Ba2Pt2ZnCd (C2/m) by BEEF-vdW => cell volume per atom 28.7 Å³ per atom
BaCu2S2 (I41/amd), -2% biaxial strain in the (001) plane by r2SCAN => cell volume per atom 24.3 Å³ per atom; vs observed: unstrained BaCu2S2 (Pnma): volume 19.51 Å³/atom (diffraction)
tetragonal Zn₃Ca₂S₄Se (I-4m2) by MACE-MPA-0+D3(BJ) (machine-learned potential) => lowest Γ-point phonon frequency excluding acoustic modes (imaginary reported as negative) -33.75 1/cm
monoclinic AgMgSe₂O₆ (C2/m), [100] axis strained uniaxially by +2.4% by HSE12 => cell volume per atom 15.1 Å³ per atom
trigonal Ga₃In₃Sc₂N₈ (P3m1) by LMBJ => m_e* 0.31 m0
orthorhombic NiCaC₂ (Amm2) by PBEsol => polycrystalline shear wave velocity 4.367 km/s, Debye temperature Θ_D from the average sound velocity 626.1 K
BeZn2CdSeTe3 (Pm), at 4 GPa by PBEsol => cell volume per atom 24.7 Å³ per atom
tetragonal In₂Sr₃O₅Se (P4/mmm) by PBEsol => lowest Γ-point phonon frequency excluding acoustic modes (imaginary reported as negative) -96.89 1/cm
monoclinic La₆AsP₃Se₂ (C2), biaxially strained by +0.8% in the (100) plane by PBEsol (remark: without LO-TO splitting) => maximum zone-center phonon frequency (no LO-TO splitting) 253 1/cm
orthorhombic CuIrTi (Cmcm), under 2.5 GPa pressure by HSEsol => electronic density of states near the Fermi level (within about 0.2 eV) 0.181 states/eV per atom
orthorhombic NiPdSi₂ (Pmn2₁) by MS-PBEl => electronic density of states near the Fermi level (within about 0.2 eV) 0.290 states/eV per atom
tetragonal magnesium acetylide (P4₂/mnm) by LDA => cell volume per atom 12.2 Å³ per atom
Rb2LiSb (Cmcm) by LDA => cell volume per atom 36.1 Å³ per atom
tetragonal IrBa₂O₄ (I4/mmm), under +2.4% shear between [100] and [001] by PET-OMat-S (machine-learned potential) (remark: without LO-TO splitting) => maximum zone-center phonon frequency (no LO-TO splitting) 526 1/cm
monoclinic Cu₂MgSiSeTe₃ (Cm), biaxially strained by +0.75% in the (001) plane by r2SCAN (remark: without LO-TO splitting) => maximum zone-center phonon frequency (no LO-TO splitting) 365 1/cm
Ca6AgAuGa4 (I4/mmm) by PET-OMat-S (machine-learned potential) => elastic stiffness constant C44 32.82 GPa, Poisson's ratio ν_H in the Hill approximation 0.253, longitudinal sound velocity v_l (polycrystalline) 3.911 km/s, polycrystalline shear wave velocity 2.250 km/s, Debye temperature Θ_D from the average sound velocity 255.0 K
orthorhombic HfNbB₂ (Amm2) by MACE-MPA-0 (machine-learned potential) => formation energy -0.78 eV/atom
zinc-blende Si₀.₅Ge₀.₅, biaxially strained by +2% in the (110) plane by r2SCAN => calculated E_g^dir 1.554 eV
cubic AlIrMo₆ (Pm-3) by PET-MAD-S 1.6 (machine-learned potential) (remark: without LO-TO splitting) => maximum zone-center phonon frequency (no LO-TO splitting) 320 1/cm
antiperovskite PtCr₃N by rVV10 (remark: not the ground state; doubtful) => cell volume per atom 11.6 Å³ per atom
GaSiCN (P3m1), on the lattice of AlSiCN by r2SCAN => calculated E_g^dir 3.660 eV
BrCl (Cm) by r2SCAN+D3(BJ) => cell volume per atom 31.7 Å³ per atom
cubic gallium tantalate (F-43m) by optB86b-vdW => calculated E_g^dir 4.560 eV
trigonal SrMg₂AsBi (P3m1), lattice parameters set to CaMg₂AsBi values by PBEsol (remark: without LO-TO splitting) => maximum zone-center phonon frequency (no LO-TO splitting) 272 1/cm
Nb5Pd (Cmmm), -1% biaxial strain in the (010) plane by HSE06 => cell volume per atom 17.1 Å³ per atom
Ni2PtAg3Bi6 (R-3), +1% biaxial strain in the (0001) plane by r2SCAN => cell volume per atom 23.5 Å³ per atom
tetragonal Ru₅CoTa₂ (I4/mmm), under 6 GPa pressure by HSE06 => lowest Γ-point phonon frequency excluding acoustic modes (imaginary reported as negative) 74.95 1/cm
cubic BiAgMgSr (F-43m) by LDA (remark: doubtful) => electronic density of states near the Fermi level (within about 0.2 eV) 0.127 states/eV per atom
Cu2Ge3O8 (C2/m) by PBEsol+U (remark: not the ground state) => total magnetic moment per atom 0.15 μB/atom
cubic CuIrSc₂ (Fm-3m) by r2SCAN (remark: without LO-TO splitting) => maximum zone-center phonon frequency (no LO-TO splitting) 270 1/cm
tetragonal CSi₂ (I4₁/amd) by LDA => formation energy 0.17 eV/atom
tetragonal Ru₂LiB₂ (P4/mbm) by MACE-MPA-0 (machine-learned potential) (remark: without LO-TO splitting) => maximum zone-center phonon frequency (no LO-TO splitting) 690 1/cm